First-principles data

| crystal | symmetry | system | method | remark | result | observed |
|---|---|---|---|---|---|---|
| KCoF₃ | P4/mmm | under an applied pressure of 6 GPa | PBEsol | - | density of states within about 0.4 eV of the Fermi level 0.670 states/eV per atom; largest spin moment on one atom 2.570 μB | KCoF3 (P4/mmm) at ambient pressure: ordered moment 3.33 μB (powder, for Co, neutron diffraction) |
| Rb₄AgInH₈ | Cmmm | - | PBE | - | density of states within about 0.4 eV of the Fermi level 0.331 states/eV per atom | - |
| Al8N5P3 | P3m1 | - | PBE | - | density of states within about 0.4 eV of the Fermi level 0.055 states/eV per atom | - |
| AlNbC₂ | P3m1 | same cell size and shape as AlVC₂ | PBE | - | density of states within about 0.4 eV of the Fermi level 0.191 states/eV per atom | - |
| RuFe2Pt | P4/mmm | -0.8% uniaxial strain along [110] | PBEsol | - | density of states within about 0.4 eV of the Fermi level 1.063 states/eV per atom; largest spin moment on one atom 2.477 μB; energy relative to the unstrained cell 0.866 meV/atom; uniaxial stress, positive in tension -2.371 GPa | - |
| Pt₈In₂Te | P4/mmm | - | WC+SOC | - | density of states within about 0.4 eV of the Fermi level 0.405 states/eV per atom | - |
| Mg₁₄AgSb | P6̄m2 | - | PBEsol | - | density of states within about 0.4 eV of the Fermi level 0.388 states/eV per atom | - |
| VS₂ | Pa3̄ | - | PBE | doubtful | density of states within about 0.4 eV of the Fermi level 0.923 states/eV per atom; spin polarisation near the Fermi level 52.62 % | - |
| Au₄In₇Bi | Amm2 | +2.4% equibiaxial strain in (100) | PBE | - | density of states within about 0.4 eV of the Fermi level 0.371 states/eV per atom; mean in-plane stress, positive in tension 1.531 GPa | - |
| AlB₃As₄ | C2/m | - | PBE+D3(BJ) | - | density of states within about 0.4 eV of the Fermi level 0.308 states/eV per atom | - |
| RbAg₄In₆ | P6̄m2 | under an applied pressure of 8 GPa | LDA | - | density of states within about 0.4 eV of the Fermi level 0.302 states/eV per atom | - |
| MnFe₂Pt₂Pd₇ | Pmm2 | same cell size and shape as MnFe₂Pt₂Ni₇ | PBEsol | - | density of states within about 0.4 eV of the Fermi level 0.903 states/eV per atom; spin polarisation near the Fermi level -20.46 %; largest spin moment on one atom 3.424 μB | - |